Mg2TaN3 (C2/c) was studied in r2SCAN, where its bulk modulus equals 207 GPa.
CsBrClF (Cm) was studied in r2SCAN+rVV10, where its bulk modulus equals 16 GPa.
Within r2SCAN, BaMg(CO3)2 (R-3c) is found to have a bulk modulus of 75 GPa. As measured, it has a bulk modulus of 66.2 GPa (single crystal, single-crystal X-ray diffraction in a diamond-anvil cell).
Within r2SCAN+rVV10, tetragonal Cs$_{3}$BeIBr$_{4}$ (I4/mcm, tetragonal) is found to have a bulk modulus of 14 GPa.
Within r2SCAN, orthorhombic SrTm$_{2}$UO$_{7}$ (Cmcm, orthorhombic) is found to have a bulk modulus of 135 GPa.
double perovskite Sr$_{2}$ScTaO$_{6}$ (P2$_{1}$/c, monoclinic) was studied in r2SCAN, where its bulk modulus equals 165 GPa.
rhombohedral AgSbO$_{3}$ (silver antimonate) (R$\bar{3}$c, rhombohedral) was studied in r2SCAN, where its bulk modulus equals 179 GPa.
orthorhombic CsPbF$_{3}$ (cesium lead fluoride) (Amm2, orthorhombic) was studied in r2SCAN+rVV10, where its bulk modulus equals 34 GPa.
PbO (Ibam) was studied in r2SCAN+rVV10, where its bulk modulus equals 28 GPa. Measurements on PbO (phase not stated) find a bulk modulus of 23.1 GPa.
Within r2SCAN, geversite (platinum diantimonide) is found to have a bulk modulus of 118 GPa.
cubic RuPo$_{2}$ (Pa$\bar{3}$, cubic) was studied in r2SCAN, where its bulk modulus equals 100 GPa.
Within r2SCAN, hexagonal CaIn$_{2}$P$_{2}$ (P6$_{3}$/mmc, hexagonal) is found to have a bulk modulus of 60 GPa.
Within r2SCAN+rVV10, alpha-lead orthovanadate (C2, monoclinic) is found to have a bulk modulus of 50 GPa.
Within r2SCAN+U, tetragonal Na$_{2}$NiF$_{5}$ (P4/m, tetragonal) is found to have a bulk modulus of 26 GPa.
Within r2SCAN+rVV10, monoclinic BaSnP$_{2}$S$_{6}$ (Pc, monoclinic) is found to have a bulk modulus of 26 GPa.
NaGeAsS (P3m1) was studied in r2SCAN, where its bulk modulus equals 32 GPa.
Within r2SCAN, monoclinic BiNbO$_{4}$ (bismuth niobate) (C2/c, monoclinic) is found to have a bulk modulus of 111 GPa.
monoclinic NaAgSnO$_{3}$ (C2/m, monoclinic) was studied in r2SCAN, where its bulk modulus equals 99 GPa.
trigonal Th$_{4}$Si$_{3}$Te$_{2}$ (P$\bar{3}$m1, trigonal) was studied in r2SCAN, where its bulk modulus equals 82 GPa.
Within r2SCAN+rVV10, Pa5SiSb3 (P63/mcm) is found to have a bulk modulus of 113 GPa.
Within r2SCAN, cubic YRh$_{3}$C (Pm$\bar{3}$m, cubic) is found to have a bulk modulus of 213 GPa.
rhombohedral MgTi$_{3}$N$_{4}$ (R$\bar{3}$m, rhombohedral) was studied in r2SCAN, where its bulk modulus equals 252 GPa.
tetragonal CaSn (P4/mmm, tetragonal) was studied in PBEsol, where its bulk modulus equals 44 GPa.
rhombohedral NaTlO$_{2}$ (R$\bar{3}$m, rhombohedral) was studied in r2SCAN, where its bulk modulus equals 89 GPa.